{"compound": "B2W", "space_group": "R-3m, rhombohedral", "measured": "B2W (hexagonal): density = 12.75 g/cm³", "method": "r2SCAN meta-GGA", "unit-cell parameter a [angstrom]": 2.931, "lattice parameter c [angstrom]": 11.56, "ρ [g/cc]": 11.90, "mean distance to the closest neighbouring atom [angstrom]": 1.957}
{"compound": "VPt", "space_group": "P4/mmm", "system": "+2% biaxial strain in the (001) plane", "measured": "unstrained VPt (P4/mmm): a = 2.694, c = 3.88 Å (diffraction)", "method": "r2SCAN meta-GGA", "unit-cell parameter a [angstrom]": 2.738, "lattice parameter c [angstrom]": 3.831, "ρ [g/cc]": 14.22, "mean distance to the closest neighbouring atom [angstrom]": 2.724, "shortest Pt nearest-neighbour distance [angstrom]": 2.724, "largest Pt–ligand distance in the first coordination shell [angstrom]": 2.738}
{"compound": "Sr2Sn4Sb3As", "space_group": "Cm", "method": "DFT (PBEsol)", "unit-cell parameter a [angstrom]": 18.28, "unit-cell edge length b [angstrom]": 4.412, "lattice parameter c [angstrom]": 7.615, "ρ [g/cc]": 5.955, "mean distance to the closest neighbouring atom [angstrom]": 2.941, "angle β between the conventional lattice vectors a and c [°]": 98.10}
{"compound": "NiPt7", "space_group": "Fm-3m, cubic", "method": "r2SCAN meta-GGA", "unit-cell parameter a [angstrom]": 7.805, "ρ [g/cc]": 19.90, "mean distance to the closest neighbouring atom [angstrom]": 2.759, "shortest Ni nearest-neighbour distance [angstrom]": 2.759, "largest Ni–ligand distance in the first coordination shell [angstrom]": 2.759}
{"compound": "Cu2O2Sr", "space_group": "I4_1/amd, tetragonal", "system": "+1% (001) biaxial strain", "measured": "unstrained Cu2O2Sr (I41/amd): a = 5.469, c = 9.826 Å (powder), density = 5.54 g/cm³ (single crystal, X-ray density, X-ray diffraction)", "method": "r2SCAN meta-GGA", "unit-cell parameter a [angstrom]": 5.511, "lattice parameter c [angstrom]": 9.777, "ρ [g/cc]": 5.519, "mean distance to the closest neighbouring atom [angstrom]": 1.961, "shortest Cu nearest-neighbour distance [angstrom]": 1.840, "largest Cu–ligand distance in the first coordination shell [angstrom]": 1.840}
{"compound": "ZnGa2SnN4", "space_group": "Pmm2", "method": "r2SCAN meta-GGA", "unit-cell parameter a [angstrom]": 3.285, "unit-cell edge length b [angstrom]": 6.556, "lattice parameter c [angstrom]": 4.643, "ρ [g/cc]": 6.303, "mean distance to the closest neighbouring atom [angstrom]": 1.967}
{"compound": "AgLa5", "space_group": "P4/mmm, tetragonal", "system": "+1% (110) biaxial strain", "method": "r2SCAN meta-GGA", "unit-cell parameter a [angstrom]": 3.815, "lattice parameter c [angstrom]": 13.95, "ρ [g/cc]": 6.567, "mean distance to the closest neighbouring atom [angstrom]": 3.474, "shortest Ag nearest-neighbour distance [angstrom]": 3.272, "largest Ag–ligand distance in the first coordination shell [angstrom]": 3.317}
{"compound": "AsAuCsK", "space_group": "P2_1/m, monoclinic", "system": "pressurized to 2 GPa", "method": "r2SCAN meta-GGA", "unit-cell parameter a [angstrom]": 6.136, "unit-cell edge length b [angstrom]": 6.195, "lattice parameter c [angstrom]": 6.793, "ρ [g/cc]": 5.997, "mean distance to the closest neighbouring atom [angstrom]": 2.973, "mean distance d_avg of the 2 nearest atoms from the As site [angstrom]": 2.496}